## IrAuS$_{2}$ (R-3m)
r²SCAN0 results
calculated band gap: 3.0 eV

## Ni$_{2}$PtIrSi$_{2}$ (P4mm)
GGA-PBEsol results
density of states within about 0.2 eV of the Fermi level: 0.406 states/eV per atom
shear modulus (Hill average): 78.86 GPa
Young's modulus (Hill average): 214.1 GPa
elastic constant C11: 309.8 GPa
elastic constant C12: 223.1 GPa
elastic constant C13: 196.6 GPa

## delafossite silver aluminum oxide (R-3m), under 6 GPa
DFT-LDA results
volume: 10 Å³/atom
experiment: AgAlO2 (P63/mmc) at ambient pressure: volume = 11.09 Å³/atom (diffraction)

## SnGe$_{2}$ (Imm2)
GFN1-xTB (tight binding) results
volume: 27 Å³/atom

## MoNb$_{4}$ (I4/m)
HSE results
bulk modulus: 196 GPa

## WNbCSn (P-6m2)
r²SCAN results
density of states within about 0.2 eV of the Fermi level: 0.623 states/eV per atom

## MoV$_{3}$ (Fm-3m)
PET-OMAD-S (machine-learned potential) results
volume: 13 Å³/atom

## Al$_{4}$NP$_{3}$ (P3m1)
r²SCAN+rVV10 results
energy of formation: -0.7 eV/atom

## YSeF (P4/nmm)
mBEEF results
mean electron mass: 0.42 m_e

## CuAg$_{3}$Cl$_{4}$ (I-42m), +1.2% equibiaxial strain in (100)
r²SCAN+rVV10 results
calculated smallest direct gap: 0.714 eV

## RuMo$_{5}$ (P4/mmm), at the lattice parameters of Ta$_{5}$Ru
GGA-PBEsol results
density of states within about 0.2 eV of the Fermi level: 1.100 states/eV per atom
Drude plasma energy (mean over directions): 4.493 eV
Drude plasma energy (in the basal plane): 4.728 eV
Drude plasma energy (along c): 3.981 eV
resistivity times mean free path, ρλ (mean over directions): 9.449 10⁻¹⁶ Ω m²
resistivity times mean free path, ρλ (in the basal plane): 8.138 10⁻¹⁶ Ω m²

## PtIr$_{2}$Cr$_{3}$Zr$_{6}$ (Cmmm)
PET-OMat-S (machine-learned potential) results
energy of formation: -0.4 eV/atom

## Ga$_{2}$NAs (P-4m2)
CAM-B3LYP+SOC results
calculated band gap: 3.1 eV

## AlScY$_{2}$N$_{4}$ (Pmmm)
GGA-PBEsol results
remark: without LO-TO splitting
top optical phonon: 659 cm-1

## Bi2Se3 (P21/m)
HSE results
calculated band gap: 1.5 eV
experiment: Bi2Se3 (tetradymite type, R-3m): band gap = 0.28 eV

## MoZr$_{2}$S$_{6}$ (C2/m)
LDA+SOC results
density of states within about 0.2 eV of the Fermi level: 0.700 states/eV per atom
largest spin moment on one atom: 0.633 μB
largest orbital moment on one atom, in size: 0.042 μB

## chalcopyrite zinc silicon nitride, under 10 GPa
evGW0@PBEsol results
calculated smallest direct gap: 4.900 eV

## L12 Ir$_{3}$Ta, under 6 GPa
HSE results
density of states within about 0.2 eV of the Fermi level: 0.211 states/eV per atom
mean Fermi velocity: 8.635 10⁵ m/s

## InScAl6N8 (P3m1)
WC results
hole mass (harmonic mean over directions): 0.829 m_e

## Ga$_{6}$N$_{2}$P$_{3}$As (P3m1)
GGA-PBEsol results
lowest optical phonon at the zone centre (negative if imaginary): 42.73 cm⁻¹

## Mg$_{2}$Sr$_{4}$Sb$_{3}$As (Cm)
PBEsol+D3 results
remark: doubtful: it includes the strain energy of another functional's geometry
energy of formation: -1.0 eV/atom

## Ga$_{2}$TiHfSb$_{2}$ (Imma)
PET-OMat-S (machine-learned potential) results
volume: 21 Å³/atom

## W2CuCS2 (P3m1)
r²SCAN results
density of states within about 0.2 eV of the Fermi level: 0.535 states/eV per atom
Drude plasma energy (mean over directions): 2.996 eV
Drude plasma energy (in the basal plane): 3.430 eV
Drude plasma energy (along c): 1.844 eV
resistivity times mean free path, ρλ (mean over directions): 16.24 10⁻¹⁶ Ω m²
resistivity times mean free path, ρλ (in the basal plane): 12.57 10⁻¹⁶ Ω m²

## Ag$_{3}$Na$_{3}$Sb$_{2}$ (R-3m)
GGA-PBEsol results
shear modulus (Hill average): 14.12 GPa
Young's modulus (Hill average): 36.60 GPa
elastic constant C11: 60.09 GPa
elastic constant C12: 19.34 GPa
elastic constant C13: 15.66 GPa
elastic constant C33: 49.28 GPa

## HfSeTe (P3m1), under 1.5 GPa
HSE06+D3(BJ) results
density of states within about 0.2 eV of the Fermi level: 0.160 states/eV per atom

## BiSbSeTe$_{2}$ (P2/m), +1.5% axial strain along [010] at fixed cross-section
r²SCAN+D3(BJ) results
calculated band gap: 0.3 eV

## WAl2 (Cmcm)
HSE12s results
remark: without LO-TO splitting
top optical phonon: 437 cm-1

## CsAlTe2 (C2)
GGA-PBEsol results
mean electron mass: 0.83 m_e

## FeSi-type RuSi (P213), -0.5% uniaxial strain along [110]
HSE results
density: 8.369 g/cm³
mean distance to the nearest neighbour: 2.361 Å
shortest distance from Si to its first shell of neighbours: 2.358 Å
longest distance from Si to its first shell of neighbours: 2.916 Å
mean transverse strain: 0.133 %
experiment: unstrained RuSi (cubic, T^4, P213): density = 8.3 g/cm³

## Cd$_{2}$Rb$_{2}$SSe$_{2}$ (C2/m)
GGA-PBEsol results
remark: doubtful
mean electronic relative permittivity: 5.298
long-wavelength refractive index (mean over directions): 2.302

## Mg2GeO4 (Imma), -1% uniaxial strain along [001]
PET-OMat-S (machine-learned potential) results
remark: without LO-TO splitting
top optical phonon: 754 cm-1
experiment: unstrained Mg2GeO4 (Fd-3m): highest zone-centre phonon = 777 cm⁻¹ (powder, Raman)

## GaPS2Se2 (P1)
GGA-PBEsol results
long-wavelength refractive index (mean over directions): 2.632